Within r2SCAN, Co3Al in P-6m2 is found to have a density of states within about 0.2 eV of the Fermi level of 0.719 states/eV per atom, a mean Fermi velocity of 3.070 10⁵ m/s, a spin polarisation near the Fermi level of -49.30 % and a largest spin moment on one atom of 1.887 μB.
ScGeSbTe4 in Cm was studied in r2SCAN+rVV10, where its mean electron mass equals 0.32 m_e.
Within r2SCAN, the (11-20) Mn2IrN surface in P-6m2 (9.2-Å-thick slab) is found to have a largest spin moment on one atom of 3.411 μB.
Within MACE-MPA-0 (machine-learned potential), a neutral vacant oxygen site (3-fold site) in anhydrous magnesium oxalate in P2_1/c (28-site supercell, all Δμ = 0 relative to the elemental phases) is found to have a defect formation energy of 5.16 eV.
Within r2SCAN, La6Au3CdCu11Sn9 in C222 is found to have a lattice constant a of 6.328 Å, a lattice constant b of 19.15 Å and a lattice constant c of 10.54 Å.
Within PBEsol, a (110)-oriented film of SrTcO3 (≈10-Å-thick layer with the outermost O substituted by Se, indices in the ordered crystal's lattice basis) is found to have an electron affinity of 4.27 eV.
Within r2SCAN, a carbon atom occupying a selenium lattice site in AISe in R-3m (7.14% C-doped) is found to have a calculated gap between filled and empty levels of 0.000 eV.
Within optB88-vdW, Mg3CdTi4N8 in P1 is found to have a calculated band gap of 2.25 eV.
A palladium atom occupying an iridium lattice site in Y4RuIr in C2/c (substitution level 1/4) was studied in HSE06, where its substitution energy equals 0.21 eV.
Within SCAN, a selenium atom occupying a nitrogen lattice site (site 2 of 3) in Hf3Zr4N7 in R3 (substitution level 1/14) is found to have a density of states within about 0.4 eV of the Fermi level of 0.335 states/eV per atom.
Neutral zirconium on the hafnium site (site 2 of 4) in Hf4ZrSSe9 in P3m1 (45-site supercell, all Δμ = 0 relative to the elemental phases) was studied in HSE06+D3(BJ) (remark: doubtful: it includes the strain energy of another functional's geometry), where its defect formation energy equals -0.04 eV.
Within rVV10, neutral platinum on the tellurium site (site 1 of 2) in Pt5Se8Te2 in P3m1 (45-atom supercell) is found to have a density of states within about 0.4 eV of the Fermi level of 0.311 states/eV per atom.
Na2Li2V4Se5S3 in Cm was studied in PBEsol, where its volume equals 16.5 Å³/atom.
Within r2SCAN, KMoPO5Cl in P4/nmm is found to have a lattice constant a of 6.457 Å and a lattice constant c of 7.340 Å. In experiments on KMoPO5Cl (P4/nmm), a = 6.436, c = 7.271 Å (tetragonal, 293 K, single crystal XRD).
Within PBEsol, a gold atom occupying a platinum lattice site (next to 12 Pt) in Pt7Cu in Fm-3m (substitution level 1/28) is found to have a substitution energy of 0.55 eV.
Ca substituting for La in LaPd5P in P4/mmm (1 in 4) was studied in vdW-DF, where its density of states within about 0.4 eV of the Fermi level equals 0.341 states/eV per atom.